Relaxed structures from a DFT study of Cu on B's site in BP (F-43m)

They can include metastable forms and reference structures, such as a clean host or a free molecule. Learned potentials proposed many of the starting structures, and made any amorphous part.

A periodic cell (B63CuP64), relaxed in r2SCAN with forces of up to 0.10 eV/Å left:
128
Lattice="-9.0723 0 9.0723 0 9.0723 9.0723 -9.0723 9.0723 0" pbc="T T T"
B -6.799 9.072 2.274
P -3.403 3.404 3.398
P -5.673 5.673 3.397
P -7.941 7.939 3.401
P -10.207 10.21 3.407
B -2.271 2.27 4.536
B -9.069 4.537 4.533
B -4.538 4.538 4.533
B -6.805 6.806 4.534
B -9.073 9.072 4.534
B -4.537 9.07 4.532
B -6.808 11.34 4.532
P -5.674 3.402 5.668
P -7.939 5.672 5.667
P -3.401 5.673 5.668
P -10.209 7.94 5.668
P -5.67 7.94 5.667
P -12.478 10.207 5.669
P -7.94 10.206 5.669
P -10.205 12.476 5.667
B -4.543 2.266 6.804
B -11.34 4.539 6.799
B -6.806 4.539 6.802
B -2.268 4.535 6.801
B -9.074 6.806 6.799
B -4.535 6.807 6.802
B -11.343 9.073 6.801
B -6.804 9.072 6.8
B -9.073 11.34 6.801
P -7.943 3.408 7.935
P -10.208 5.675 7.935
P -5.671 5.674 7.935
P -12.478 7.939 7.933
P -7.94 7.939 7.934
P -3.4 7.942 7.936
P -14.753 10.196 7.934
P -10.207 10.206 7.934
P -5.671 10.207 7.934
P -12.476 12.473 7.936
P -7.938 12.473 7.933
P -10.199 14.742 7.929
B -6.8 2.282 9.067
B -9.074 4.542 9.069
B -4.538 4.537 9.064
B -11.344 6.807 9.067
B -6.804 6.808 9.069
B -2.272 6.793 9.065
B -13.612 9.071 9.068
B -9.073 9.072 9.069
B -4.535 9.073 9.068
B -11.341 11.339 9.068
B -6.804 11.34 9.068
B -9.072 13.607 9.066
P -10.21 3.414 10.205
P -12.479 5.674 10.201
P -7.939 5.675 10.202
P -14.754 7.937 10.19
P -10.208 7.939 10.202
P -5.67 7.941 10.202
P -12.476 10.205 10.2
P -7.938 10.207 10.202
P -3.405 10.208 10.201
P -14.736 12.485 10.206
P -10.205 12.474 10.201
P -5.669 12.476 10.2
P -12.482 14.732 10.203
P -7.936 14.742 10.195
P -16.957 10.32 10.313
P -10.295 16.937 10.303
B -11.343 4.544 11.337
B -6.806 4.539 11.336
B -13.614 6.809 11.332
B -9.072 6.808 11.336
B -4.532 6.806 11.333
B -11.342 9.073 11.335
B -6.804 9.073 11.335
B -13.609 11.339 11.333
B -9.073 11.34 11.335
B -4.537 11.34 11.336
B -11.339 13.606 11.334
B -6.805 13.607 11.335
B -9.071 2.307 11.371
B -9.07 15.858 11.35
B -11.36 18.142 11.359
P -10.205 5.673 12.471
P -12.477 7.94 12.469
P -7.936 7.939 12.47
P -14.737 10.211 12.479
P -10.206 10.206 12.469
P -5.67 10.205 12.471
P -17.016 12.494 12.489
P -12.476 12.475 12.469
P -7.94 12.475 12.47
P -14.741 14.745 12.467
P -10.208 14.729 12.481
P -12.486 17.015 12.483
B -9.07 4.532 13.598
B -11.34 6.808 13.604
B -6.802 6.8 13.599
B -9.073 9.071 13.602
B -4.531 9.07 13.599
B -11.339 11.34 13.6
B -6.807 11.339 13.605
B -13.608 13.607 13.602
B -11.339 15.878 13.602
P -10.197 7.936 14.741
P -12.482 10.212 14.728
P -7.94 10.2 14.74
P -14.743 12.473 14.739
P -10.21 12.488 14.725
P -17.014 14.718 14.713
P -12.475 14.745 14.738
P -14.725 17.012 14.718
B -18.126 15.828 15.825
B -15.845 18.126 15.833
B -11.347 9.072 15.862
B -13.607 11.34 15.873
B -9.072 11.36 15.855
B -15.875 13.602 15.867
B -13.607 15.874 15.869
P -10.302 10.318 16.939
P -16.913 16.887 16.894
P -12.489 12.492 17.009
P -14.724 14.72 17.007
B -11.366 11.373 18.135
B -13.604 13.605 18.135
B -15.842 15.832 18.118
Cu -18.105 18.13 18.107

A periodic cell (B63CuP64, charge +2), relaxed in r2SCAN:
128
Lattice="-9.0723 0 9.0723 0 9.0723 9.0723 -9.0723 9.0723 0" pbc="T T T"
Cu -0.01 0.006 0.007
B -2.288 2.286 0.003
B -4.537 4.537 0.006
B -6.786 6.787 0.007
B -2.29 0.005 2.286
B -0.007 2.287 2.284
B -6.802 4.534 2.266
B -9.064 6.779 2.288
B -6.781 9.064 2.286
P -3.401 3.401 3.396
P -5.67 5.671 3.398
P -7.939 7.939 3.408
P -10.203 10.203 3.407
B -4.538 0.01 4.534
B -2.269 2.269 4.532
B -9.061 4.536 4.533
B -4.535 4.535 4.531
B -0.01 4.537 4.533
B -11.338 6.807 4.537
B -6.802 6.801 4.534
B -9.071 9.071 4.535
B -4.536 9.061 4.532
B -6.808 11.338 4.536
P -5.67 3.402 5.667
P -7.938 5.672 5.669
P -3.402 5.671 5.668
P -10.204 7.941 5.673
P -5.672 7.938 5.668
P -12.472 10.207 5.668
P -7.94 10.204 5.673
P -10.207 12.472 5.669
B -6.786 0.011 6.782
B -9.064 2.289 6.777
B -4.534 2.269 6.798
B -11.338 4.539 6.804
B -6.803 4.536 6.799
B -2.269 4.534 6.798
B -13.607 6.807 6.804
B -9.071 6.804 6.801
B -4.538 6.802 6.799
B -0.011 6.787 6.783
B -11.34 9.073 6.801
B -6.804 9.07 6.801
B -2.29 9.064 6.778
B -9.073 11.339 6.801
B -4.54 11.338 6.804
B -6.808 13.606 6.803
P -7.94 3.411 7.936
P -10.205 5.676 7.937
P -5.673 5.672 7.934
P -12.469 7.94 7.937
P -7.94 7.941 7.936
P -3.412 7.939 7.935
P -14.731 10.205 7.937
P -10.206 10.206 7.936
P -5.676 10.205 7.936
P -12.472 12.473 7.935
P -7.94 12.47 7.937
P -10.206 14.734 7.937
B -6.78 2.29 9.06
B -9.072 4.539 9.068
B -4.537 4.536 9.057
B -11.34 6.804 9.07
B -6.805 6.805 9.067
B -2.293 6.779 9.061
B -13.603 9.072 9.07
B -9.072 9.072 9.07
B -4.54 9.071 9.067
B -11.339 11.339 9.068
B -6.804 11.339 9.07
B -9.073 13.604 9.069
P -10.203 3.409 10.199
P -12.472 5.67 10.203
P -7.94 5.676 10.201
P -14.732 7.939 10.202
P -10.206 7.94 10.203
P -5.676 7.94 10.201
P -12.47 10.206 10.203
P -7.939 10.207 10.203
P -3.411 10.203 10.2
P -14.724 12.494 10.213
P -10.206 12.47 10.203
P -5.672 12.474 10.204
P -12.495 14.723 10.213
P -7.94 14.734 10.202
P -16.891 10.318 10.312
P -10.321 16.889 10.316
B -11.34 4.535 11.337
B -6.808 4.539 11.334
B -13.604 6.801 11.337
B -9.073 6.804 11.336
B -4.54 6.807 11.335
B -11.34 9.071 11.336
B -6.804 9.073 11.336
B -13.605 11.339 11.335
B -9.072 11.34 11.336
B -4.537 11.341 11.337
B -11.339 13.605 11.335
P -10.207 5.671 12.468
P -12.473 7.938 12.47
P -7.94 7.941 12.466
P -14.725 10.218 12.49
P -10.207 10.206 12.466
P -5.673 10.208 12.469
P -17.003 12.492 12.489
P -12.477 12.476 12.472
P -7.938 12.473 12.469
P -14.744 14.743 12.47
P -10.217 14.724 12.491
P -12.493 17.002 12.49
B -11.341 6.801 13.602
B -6.808 6.807 13.602
B -9.074 9.072 13.599
B -11.339 11.339 13.601
B -6.802 11.342 13.603
B -13.61 13.61 13.607
P -10.206 7.94 14.729
P -12.493 10.218 14.721
P -7.941 10.205 14.728
P -14.744 12.474 14.74
P -10.217 12.493 14.721
P -17.002 14.726 14.723
P -12.474 14.744 14.741
P -14.727 17.002 14.723
P -10.316 10.318 16.889
P -16.901 16.902 16.897
P -12.492 12.492 16.999
P -14.727 14.726 16.998

A periodic cell (B63CuP64, charge -1, atomic moments summing to 0.7 μB), relaxed in r2SCAN:
128
Lattice="-9.0723 0 9.0723 0 9.0723 9.0723 -9.0723 9.0723 0" pbc="T T T"
P -3.402 3.402 3.399
P -5.672 5.672 3.399
P -7.938 7.942 3.399
P -10.205 10.207 3.4
B -2.267 2.267 4.535
B -4.537 4.536 4.534
B -11.341 6.806 4.533
B -6.807 6.806 4.535
B -9.073 9.073 4.535
P -5.673 3.401 5.67
P -7.939 5.669 5.668
P -3.402 5.672 5.67
P -10.206 7.939 5.669
P -5.67 7.939 5.667
P -12.476 10.206 5.668
P -7.939 10.207 5.668
P -10.205 12.477 5.668
B -6.809 4.533 6.807
B -9.073 6.804 6.802
B -4.537 6.807 6.805
B -11.341 9.072 6.802
B -6.805 9.073 6.802
B -13.612 11.337 6.806
B -9.072 11.341 6.802
B -11.337 13.612 6.806
P -7.943 3.394 7.94
P -10.207 5.67 7.936
P -5.671 5.669 7.936
P -12.475 7.939 7.936
P -7.938 7.938 7.936
P -3.401 7.942 7.935
P -14.751 10.198 7.938
P -10.207 10.207 7.936
P -5.671 10.207 7.936
P -12.476 12.475 7.937
P -7.938 12.476 7.936
P -10.199 14.751 7.935
B -9.074 4.535 9.07
B -4.536 4.538 9.073
B -11.341 6.804 9.07
B -6.804 6.804 9.07
B -2.283 6.794 9.076
B -13.61 9.071 9.07
B -9.073 9.072 9.07
B -4.537 9.074 9.07
B -11.341 11.341 9.071
B -6.805 11.341 9.069
B -15.862 11.355 9.082
B -9.072 13.611 9.069
P -10.206 3.397 10.203
P -12.476 5.669 10.203
P -7.94 5.67 10.203
P -14.749 7.939 10.199
P -10.207 7.938 10.205
P -5.671 7.94 10.203
P -12.475 10.206 10.203
P -7.939 10.207 10.204
P -3.403 10.208 10.203
P -14.732 12.483 10.202
P -10.206 12.476 10.203
P -5.67 12.477 10.202
P -12.483 14.735 10.2
P -7.937 14.751 10.196
P -16.937 10.291 10.308
P -10.295 16.947 10.292
B -11.338 4.535 11.334
B -6.805 4.537 11.338
B -13.61 6.808 11.334
B -9.073 6.804 11.338
B -4.536 6.806 11.337
B -11.341 9.072 11.338
B -6.805 9.073 11.338
B -13.607 11.341 11.338
B -9.073 11.341 11.338
B -4.538 11.34 11.336
B -11.34 13.61 11.337
B -6.809 13.612 11.334
B -15.852 9.084 11.365
B -18.131 11.368 11.368
B -9.078 15.865 11.352
B -11.366 18.137 11.363
P -10.207 5.668 12.473
P -12.476 7.939 12.473
P -7.94 7.939 12.472
P -14.729 10.203 12.485
P -10.206 10.206 12.472
P -5.67 10.206 12.474
P -17.017 12.488 12.486
P -12.474 12.475 12.47
P -7.939 12.476 12.473
P -14.743 14.743 12.469
P -10.204 14.735 12.48
P -12.487 17.017 12.483
B -11.338 6.808 13.607
B -6.802 6.803 13.601
B -13.609 9.076 13.606
B -9.073 9.072 13.607
B -15.876 11.341 13.607
B -11.342 11.341 13.603
B -6.809 11.337 13.609
B -18.138 13.606 13.603
B -13.608 13.609 13.604
B -9.075 13.61 13.606
B -13.605 18.14 13.602
P -10.203 7.939 14.746
P -12.489 10.204 14.725
P -7.941 10.199 14.748
P -14.744 12.474 14.741
P -10.206 12.484 14.728
P -17.015 14.725 14.721
P -12.473 14.743 14.74
P -14.724 17.014 14.721
B -11.369 9.085 15.848
B -18.123 15.843 15.837
B -15.843 18.123 15.839
B -13.61 11.341 15.873
B -9.085 11.355 15.858
B -15.875 13.607 15.871
B -11.341 13.609 15.874
B -13.605 15.875 15.871
P -10.312 10.291 16.934
P -16.91 16.904 16.907
P -12.49 12.488 17.013
P -14.724 14.725 17.012
B -11.371 11.368 18.127
B -13.606 13.606 18.134
B -15.84 15.842 18.119
Cu -18.117 18.138 18.114

A periodic cell (B63CuP64, charge +1, atomic moments summing to 0.7 μB), relaxed in r2SCAN:
128
Lattice="-9.0723 0 9.0723 0 9.0723 9.0723 -9.0723 9.0723 0" pbc="T T T"
B 0.001 2.289 2.288
B -9.064 6.79 2.278
P -3.402 3.402 3.397
P -5.671 5.673 3.397
P -7.937 7.941 3.405
P -10.206 10.206 3.408
B -4.535 0.005 4.529
B -2.269 2.27 4.535
B -9.065 4.537 4.532
B -4.536 4.536 4.532
B -11.339 6.807 4.532
B -6.804 6.803 4.534
B -9.072 9.071 4.534
B -4.536 9.067 4.532
B -6.806 11.339 4.534
P -5.672 3.402 5.667
P -7.939 5.67 5.669
P -3.401 5.673 5.666
P -10.207 7.941 5.67
P -5.671 7.939 5.667
P -12.475 10.207 5.668
P -7.94 10.205 5.67
P -10.206 12.476 5.668
B -4.534 2.27 6.8
B -11.339 4.538 6.801
B -6.805 4.534 6.801
B -2.268 4.537 6.799
B -9.073 6.805 6.799
B -4.539 6.803 6.799
B -11.341 9.074 6.801
B -6.805 9.071 6.8
B -9.073 11.341 6.801
B -4.54 11.34 6.8
P -7.942 3.404 7.938
P -10.206 5.674 7.935
P -5.674 5.671 7.934
P -12.472 7.939 7.934
P -7.941 7.939 7.935
P -3.411 7.941 7.933
P -14.736 10.202 7.934
P -10.205 10.206 7.935
P -5.676 10.206 7.934
P -12.472 12.475 7.936
P -7.939 12.473 7.934
P -10.202 14.74 7.934
B -6.786 2.282 9.062
B -9.073 4.538 9.068
B -4.537 4.537 9.059
B -11.341 6.804 9.068
B -6.806 6.805 9.067
B -2.284 6.79 9.059
B -13.604 9.072 9.068
B -9.072 9.072 9.069
B -4.54 9.073 9.067
B -11.339 11.34 9.068
B -6.805 11.341 9.068
B -9.071 13.607 9.068
P -10.204 3.404 10.2
P -12.474 5.67 10.202
P -7.939 5.673 10.201
P -14.737 7.939 10.2
P -10.207 7.938 10.202
P -5.674 7.94 10.201
P -12.471 10.206 10.202
P -7.939 10.207 10.201
P -3.412 10.206 10.2
P -14.728 12.489 10.21
P -10.205 12.473 10.201
P -5.672 12.476 10.201
P -12.489 14.73 10.209
P -7.938 14.741 10.198
P -16.91 10.306 10.316
P -10.316 16.919 10.31
B -11.339 4.535 11.335
B -6.806 4.537 11.334
B -13.605 6.803 11.336
B -9.072 6.804 11.335
B -4.537 6.807 11.334
B -11.339 9.071 11.335
B -6.805 9.073 11.335
B -13.605 11.339 11.334
B -9.072 11.34 11.335
B -4.539 11.342 11.336
B -11.338 13.607 11.333
B -6.804 13.609 11.336
B -15.85 9.069 11.36
B -2.292 9.076 11.359
P -10.206 5.67 12.468
P -12.474 7.939 12.47
P -7.938 7.939 12.467
P -14.725 10.214 12.488
P -10.206 10.207 12.467
P -5.673 10.207 12.469
P -17.009 12.491 12.488
P -12.476 12.477 12.47
P -7.94 12.475 12.469
P -14.744 14.744 12.469
P -10.215 14.73 12.483
P -12.493 17.01 12.487
B -9.075 4.535 13.602
B -11.339 6.804 13.601
B -6.804 6.804 13.6
B -9.072 9.072 13.599
B -11.34 11.34 13.599
B -6.804 11.341 13.602
B -13.608 13.609 13.604
P -10.204 7.94 14.733
P -12.492 10.214 14.72
P -7.939 10.202 14.732
P -14.745 12.475 14.739
P -10.216 12.488 14.724
P -17.008 14.726 14.72
P -12.475 14.745 14.739
P -14.725 17.009 14.72
B -9.071 6.777 15.842
B -11.365 9.07 15.845
B -6.773 9.072 15.841
B -9.067 11.354 15.854
B -15.877 13.607 15.872
B -13.606 15.877 15.871
P -10.322 10.306 16.906
P -16.898 16.901 16.893
P -12.492 12.491 17.002
P -14.725 14.726 17.003
B -11.366 11.362 18.139
B -13.606 13.607 18.142
B -15.846 15.85 18.138
Cu -18.132 18.138 18.128

A periodic cell (B26CuP27, charge +2), relaxed in HSE06 with forces of up to 0.15 eV/Å left:
54
Lattice="-6.8043 0 6.8043 0 6.8043 6.8043 -6.8043 6.8043 0" pbc="T T T"
B -2.322 2.325 0.039
B -4.481 4.482 0.039
B -2.269 0.028 2.254
B -4.544 2.261 2.299
B -0.02 2.278 2.258
B -6.783 4.528 2.258
B -2.26 4.546 2.299
B -4.535 6.778 2.253
P -3.402 3.403 3.409
P -5.676 5.676 3.404
P -7.932 7.934 3.404
B -6.81 2.294 4.536
B -9.066 4.542 4.539
B -4.54 4.542 4.53
B -11.323 6.81 4.539
B -6.804 6.806 4.534
B -2.285 6.8 4.539
B -9.067 9.07 4.53
B -4.541 9.068 4.54
B -6.797 11.316 4.535
P -5.682 3.429 5.665
P -7.934 5.677 5.668
P -3.423 5.682 5.667
P -10.184 7.928 5.666
P -5.673 7.934 5.669
P -7.925 10.183 5.665
B -4.522 2.285 6.746
B -2.281 4.52 6.747
B -6.807 4.55 6.811
B -9.062 6.802 6.811
B -4.545 6.808 6.811
B -6.8 9.061 6.811
P -7.943 3.432 7.942
P -10.179 5.665 7.941
P -5.677 5.681 7.94
P -7.93 7.93 7.94
P -3.428 7.946 7.942
P -5.664 10.179 7.942
P -12.357 8.065 8.044
P -10.206 10.207 7.962
P -8.055 12.351 8.044
B -4.541 4.542 9.066
B -6.804 6.805 9.088
B -9.065 9.069 9.067
P -7.922 5.681 10.228
P -5.685 7.929 10.228
P -10.208 7.957 10.206
P -12.461 10.199 10.201
P -7.949 10.216 10.202
P -10.204 12.458 10.207
P -8.12 8.137 12.423
P -12.291 12.277 12.422
P -10.206 10.208 12.471
Cu -6.803 6.806 13.461

A periodic cell (B26CuP27, charge +1, net moment 1 μB), relaxed in HSE06 with forces of up to 0.16 eV/Å left:
54
Lattice="-6.8043 0 6.8043 0 6.8043 6.8043 -6.8043 6.8043 0" pbc="T T T"
B -2.31 2.311 0.007
B -4.498 4.494 0.008
B -2.277 0.02 2.273
B -4.542 2.263 2.284
B -0.019 2.283 2.277
B -6.789 4.522 2.277
B -2.266 4.542 2.283
B -4.531 6.786 2.273
P -3.403 3.403 3.404
P -5.673 5.671 3.413
P -7.939 7.937 3.413
B -9.072 4.539 4.538
B -4.538 4.535 4.541
B -6.806 6.805 4.542
B -2.291 6.809 4.519
B -9.075 9.073 4.541
B -4.54 9.07 4.538
P -5.688 3.414 5.664
P -7.94 5.672 5.669
P -3.412 5.685 5.665
P -10.201 7.924 5.666
P -5.672 7.937 5.67
P -7.925 10.195 5.663
B -4.545 2.265 6.762
B -6.81 4.542 6.811
B -2.264 4.539 6.761
B -9.071 6.8 6.811
B -4.541 6.809 6.811
B -6.802 9.067 6.81
P -7.947 3.414 7.934
P -10.2 5.663 7.934
P -5.677 5.678 7.934
P -7.935 7.932 7.934
P -3.413 7.946 7.934
P -5.665 10.194 7.935
P -10.209 10.206 7.958
P -12.392 8.033 8.07
P -8.025 12.38 8.069
B -4.544 4.542 9.067
B -6.807 6.804 9.08
B -9.067 9.067 9.067
P -7.931 5.676 10.216
P -10.209 7.947 10.204
P -5.682 7.932 10.215
P -12.471 10.202 10.202
P -7.945 10.212 10.202
P -10.208 12.467 10.204
B -6.817 9.099 11.32
B -13.599 11.314 11.32
B -11.322 13.605 11.323
P -8.086 8.099 12.398
P -12.331 12.314 12.398
P -10.208 10.207 12.475
Cu -6.806 6.804 13.503

A periodic cell (B26CuP27, charge -2), relaxed in HSE06 with forces of up to 0.10 eV/Å left:
54
Lattice="-6.8043 0 6.8043 0 6.8043 6.8043 -6.8043 6.8043 0" pbc="T T T"
P -3.402 3.403 3.393
P -5.673 5.675 3.384
P -7.935 7.936 3.384
B -9.074 4.534 4.543
B -4.539 4.541 4.54
B -6.804 6.806 4.539
B -9.069 9.069 4.54
B -4.533 9.077 4.543
P -5.668 3.393 5.667
P -7.939 5.671 5.668
P -3.389 5.671 5.666
P -10.218 7.94 5.666
P -5.669 7.94 5.668
P -7.939 10.217 5.666
B -6.802 4.534 6.81
B -9.076 6.807 6.81
B -4.531 6.804 6.81
B -11.321 9.096 6.835
B -6.806 9.077 6.81
B -9.091 11.319 6.834
P -7.933 3.388 7.932
P -10.222 5.676 7.932
P -5.667 5.67 7.939
P -7.94 7.941 7.939
P -3.385 7.935 7.933
P -10.205 10.208 7.919
P -5.674 10.223 7.932
P -12.409 8.009 8.007
P -8.003 12.405 8.007
B -9.066 4.543 9.069
B -11.328 6.828 9.093
B -6.804 6.806 9.082
B -13.587 9.086 9.091
B -9.075 9.075 9.084
B -4.541 9.068 9.068
B -11.336 11.339 9.085
B -6.825 11.329 9.091
B -9.083 13.588 9.093
P -7.937 5.671 10.216
P -10.205 7.923 10.207
P -5.669 7.939 10.216
P -12.49 10.21 10.206
P -7.922 10.206 10.206
P -10.206 12.492 10.207
B -9.087 6.834 11.33
B -6.83 9.091 11.333
B -13.582 11.324 11.333
B -11.324 13.581 11.331
P -8.013 8.02 12.399
P -12.399 12.396 12.399
P -10.206 10.207 12.486
Cu -6.805 6.805 13.588
B -9.08 9.084 13.589
B -11.331 11.331 13.589

A periodic cell (B26CuP27, charge -1, net moment 1 μB), relaxed in HSE06 with forces of up to 0.16 eV/Å left:
54
Lattice="-6.8043 0 6.8043 0 6.8043 6.8043 -6.8043 6.8043 0" pbc="T T T"
B -6.803 4.52 2.297
B -9.084 6.804 2.296
B -4.522 6.807 2.297
B -6.803 9.09 2.297
P -3.401 3.403 3.4
P -5.669 5.67 3.409
P -7.938 7.939 3.41
B -9.072 4.536 4.541
B -6.803 6.805 4.549
B -4.535 9.074 4.541
B -4.533 4.536 4.551
B -9.074 9.074 4.551
P -5.679 3.396 5.667
P -7.94 5.669 5.67
P -3.392 5.681 5.668
P -10.215 7.929 5.668
P -5.667 7.941 5.671
P -7.928 10.214 5.667
B -6.805 4.535 6.811
B -9.075 6.803 6.812
B -4.532 6.807 6.812
B -11.346 9.07 6.81
B -6.802 9.075 6.812
B -9.065 11.345 6.811
P -7.94 3.396 7.93
P -10.216 5.669 7.93
P -5.67 5.672 7.933
P -7.937 7.937 7.934
P -3.391 7.941 7.93
P -10.205 10.207 7.934
P -5.667 10.215 7.93
P -12.421 7.999 8.06
P -7.99 12.416 8.059
B -9.07 4.54 9.074
B -4.537 4.539 9.075
B -6.803 6.805 9.076
B -9.069 9.071 9.076
B -4.537 9.07 9.074
P -7.935 5.674 10.207
P -10.207 7.932 10.202
P -5.672 7.937 10.207
P -12.481 10.206 10.201
P -7.929 10.209 10.202
P -10.204 12.483 10.202
B -9.093 6.826 11.316
B -6.823 9.097 11.316
B -13.588 11.317 11.315
B -11.318 13.588 11.316
P -8.036 8.046 12.375
P -12.375 12.368 12.375
P -10.205 10.207 12.483
Cu -6.802 6.806 13.553
B -9.088 9.093 13.589
B -11.323 11.322 13.589

A periodic cell (B26CuP27, net moment 2 μB), relaxed in HSE06 with forces of up to 0.13 eV/Å left:
54
Lattice="-6.8043 0 6.8043 0 6.8043 6.8043 -6.8043 6.8043 0" pbc="T T T"
B -2.305 2.308 0.009
B -4.498 4.498 0.009
B -2.278 0.007 2.277
B -4.541 2.263 2.285
B -6.8 4.523 2.278
B -2.261 4.544 2.284
B -4.525 6.799 2.277
P -3.401 3.403 3.403
P -5.673 5.674 3.396
P -7.934 7.937 3.396
B -6.819 2.293 4.53
B -9.07 4.538 4.541
B -4.539 4.541 4.539
B -11.319 6.792 4.53
B -6.804 6.806 4.539
B -2.288 6.819 4.53
B -9.069 9.07 4.539
B -4.537 9.072 4.541
B -6.788 11.317 4.529
P -5.678 3.411 5.665
P -7.937 5.673 5.667
P -3.407 5.679 5.666
P -10.2 7.932 5.666
P -5.67 7.938 5.667
P -7.93 10.2 5.665
B -4.52 2.287 6.789
B -6.805 4.543 6.812
B -2.283 4.519 6.789
B -9.068 6.804 6.812
B -4.539 6.807 6.812
B -6.802 9.068 6.812
P -7.941 3.411 7.935
P -10.2 5.667 7.935
P -5.672 5.675 7.939
P -7.935 7.936 7.94
P -3.407 7.944 7.935
P -10.206 10.207 7.939
P -5.666 10.199 7.935
P -12.385 8.035 8.03
P -8.027 12.38 8.03
B -6.808 2.284 9.082
B -4.538 4.539 9.076
B -6.803 6.805 9.086
B -9.07 9.072 9.077
P -7.93 5.677 10.221
P -10.209 7.938 10.202
P -5.677 7.934 10.221
P -12.476 10.203 10.201
P -7.935 10.212 10.201
P -10.203 12.477 10.202
P -8.075 8.085 12.404
P -12.337 12.33 12.404
P -10.206 10.208 12.476
Cu -6.804 6.805 13.524

A periodic cell (B26CuP27), relaxed in HSE06:
54
Lattice="-6.8043 0 6.8043 0 6.8043 6.8043 -6.8043 6.8043 0" pbc="T T T"
B -4.534 2.266 2.271
B -0.013 2.284 2.298
B -6.79 4.522 2.298
B -2.269 4.541 2.271
B -9.075 6.816 2.293
B -4.532 6.795 2.294
P -3.402 3.403 3.404
P -5.665 5.668 3.428
P -7.942 7.943 3.428
B -9.074 4.535 4.538
B -4.529 4.532 4.558
B -6.804 6.805 4.555
B -9.079 9.079 4.558
P -5.688 3.398 5.666
P -7.943 5.668 5.673
P -3.392 5.689 5.667
P -10.215 7.922 5.667
P -5.664 7.942 5.673
P -7.92 10.212 5.666
B -4.57 2.24 6.783
B -6.808 4.536 6.812
B -2.233 4.567 6.783
B -9.078 6.801 6.812
B -4.53 6.809 6.812
B -6.799 9.075 6.812
P -7.944 3.4 7.931
P -10.217 5.666 7.93
P -5.67 5.673 7.931
P -7.938 7.938 7.931
P -3.39 7.945 7.93
P -5.663 10.211 7.931
P -10.206 10.208 7.952
P -12.441 7.989 8.092
P -7.971 12.426 8.092
B -4.539 4.541 9.071
B -6.804 6.806 9.071
B -9.068 9.069 9.071
P -7.934 5.674 10.203
P -10.206 7.937 10.203
P -5.673 7.936 10.204
P -12.478 10.206 10.202
P -7.934 10.209 10.203
P -10.205 12.478 10.203
B -9.093 6.82 11.307
B -11.338 9.075 11.342
B -6.82 9.1 11.304
B -13.592 11.315 11.304
B -11.318 13.594 11.307
P -8.04 8.058 12.374
P -12.371 12.357 12.374
P -10.206 10.207 12.484
Cu -6.804 6.805 13.538
B -9.09 9.098 13.589
B -11.321 11.317 13.588

A periodic cell (B26CuP27, charge +2), relaxed in DD-RSH-CAM with forces of up to 0.22 eV/Å left:
54
Lattice="-6.8043 0 6.8043 0 6.8043 6.8043 -6.8043 6.8043 0" pbc="T T T"
B -2.321 2.324 0.039
B -4.482 4.483 0.039
B -2.27 0.029 2.255
B -4.544 2.261 2.3
B -0.022 2.279 2.259
B -6.782 4.528 2.259
B -2.26 4.546 2.299
B -4.533 6.777 2.255
P -3.402 3.403 3.409
P -5.676 5.676 3.405
P -7.932 7.935 3.405
B -6.809 2.294 4.535
B -9.066 4.543 4.539
B -4.54 4.541 4.53
B -11.322 6.812 4.538
B -6.804 6.806 4.534
B -2.286 6.798 4.538
B -9.067 9.07 4.53
B -4.541 9.068 4.539
B -6.798 11.316 4.534
P -5.682 3.429 5.665
P -7.934 5.677 5.668
P -3.424 5.682 5.666
P -10.184 7.929 5.666
P -5.673 7.934 5.669
P -7.925 10.183 5.664
B -4.521 2.287 6.745
B -2.283 4.519 6.746
B -6.807 4.55 6.811
B -9.062 6.803 6.811
B -4.545 6.808 6.811
B -6.8 9.061 6.811
P -7.943 3.433 7.942
P -10.178 5.665 7.941
P -5.677 5.681 7.94
P -7.929 7.93 7.94
P -3.429 7.946 7.942
P -5.664 10.178 7.942
P -10.206 10.207 7.964
P -12.348 8.073 8.053
P -8.064 12.342 8.053
B -4.542 4.543 9.067
B -6.804 6.805 9.087
B -9.064 9.069 9.067
P -7.922 5.681 10.227
P -5.685 7.929 10.227
P -10.207 7.958 10.206
P -12.461 10.2 10.202
P -7.949 10.216 10.203
P -10.205 12.458 10.207
P -8.126 8.142 12.413
P -12.285 12.272 12.412
P -10.206 10.208 12.471
Cu -6.803 6.806 13.466

A periodic cell (B26CuP27, charge +1, net moment 1 μB), relaxed in DD-RSH-CAM with forces of up to 0.23 eV/Å left:
54
Lattice="-6.8043 0 6.8043 0 6.8043 6.8043 -6.8043 6.8043 0" pbc="T T T"
B -2.309 2.31 0.007
B -4.499 4.495 0.007
B -2.278 0.021 2.274
B -4.542 2.263 2.284
B -0.02 2.283 2.278
B -6.788 4.521 2.277
B -2.265 4.542 2.283
B -4.53 6.785 2.274
P -3.403 3.403 3.404
P -5.673 5.671 3.414
P -7.939 7.937 3.414
B -2.271 2.269 4.54
B -9.072 4.539 4.538
B -4.537 4.535 4.541
B -6.806 6.805 4.542
B -2.291 6.808 4.518
B -4.54 9.07 4.538
P -5.688 3.414 5.663
P -7.94 5.672 5.669
P -3.412 5.684 5.664
P -10.2 7.924 5.665
P -5.672 7.937 5.669
P -7.925 10.195 5.663
B -4.543 2.267 6.76
B -6.81 4.542 6.81
B -2.266 4.537 6.759
B -9.071 6.8 6.81
B -4.541 6.809 6.81
B -6.802 9.067 6.81
P -7.947 3.415 7.934
P -10.199 5.663 7.934
P -5.678 5.678 7.933
P -7.934 7.932 7.934
P -3.414 7.946 7.934
P -5.665 10.193 7.934
P -10.209 10.206 7.96
P -12.382 8.043 8.077
P -8.035 12.37 8.076
B -4.545 4.543 9.067
B -6.807 6.804 9.08
B -9.067 9.066 9.067
P -7.931 5.676 10.215
P -10.208 7.947 10.206
P -5.682 7.932 10.214
P -12.471 10.202 10.203
P -7.945 10.211 10.204
P -10.209 12.467 10.206
B -6.816 9.099 11.32
B -13.6 11.314 11.32
B -11.322 13.606 11.323
P -8.091 8.102 12.391
P -12.326 12.31 12.391
P -10.208 10.207 12.476
Cu -6.806 6.804 13.51
